We ran GGA-PBEsol on alpha′-CoFe ((001) in-plane biaxial strain of -2%) and found that its volume is 10.8 Å³/atom. Measurements on unstrained CoFe (Pm-3m) find a volume of 11.66 Å³/atom (diffraction). We ran SevenNet-0 (machine-learned potential) on WC-type MoN (P-6m2) (-1% biaxial strain in the (10-10) plane) and found that its volume is 10.2 Å³/atom. Measurements on unstrained MoN (P63mc) find a volume of 10.01 Å³/atom (diffraction). We ran PET-OMAD-S (machine-learned potential) on B2 ScRu (Pm-3m) (+2% biaxial strain in the (111) plane) and found that its volume is 16.1 Å³/atom. When unstrained ScRu (Pm-3m) is measured, the volume is 16.43 Å³/atom (diffraction). We ran SevenNet-l3i5 (machine-learned potential) on lithium metathioborate (LiBS2) (P3m1) (uniaxially strained by +2% along [0001]) and found that its volume is 15.3 Å³/atom.